Computed values

We ran r2SCAN+D3(BJ) on InGa3NAs3 [Pm] (+2% biaxial strain in the (010) plane) and found that its volume is 20.9 Å³ per atom.
We ran TM on OsMnSi<sub>4</sub> [P4/mmm, no. 123] and found that its volume is 13.6 Å³ per atom.
Experiment gives SrO (Fm-3m) a volume of 17.19 Å³/atom (298 K, diffraction). When zincblende strontium monoxide is calculated with SevenNet-0 (machine-learned potential), the volume is 22.4 Å³ per atom.
We ran PET-OMat-S (machine-learned potential) on Ga<sub>6</sub>P<sub>2</sub>AsSb<sub>3</sub> [P3m1, no. 156] and found that its volume is 25.8 Å³ per atom.
In the lab, CuScO2 (P63/mmc) at ambient pressure shows a volume of 12.78 Å³/atom (200 K, diffraction). When 2H-CuScO<sub>2</sub> (at 7.5 GPa) is calculated with DFT-LDA, the volume is 11.7 Å³ per atom.
When CoGe<sub>4</sub> [Ccce, no. 68] is calculated with MACE-MPA-0 (machine-learned potential) (remark: doubtful), the volume is 16.9 Å³ per atom.
We ran DFT-LDA on LiZrRhSn [F-43m] and found that its volume is 16.0 Å³ per atom.
When Ca2ScC3 [Immm] is calculated with GGA-PBEsol, the volume is 16.2 Å³ per atom.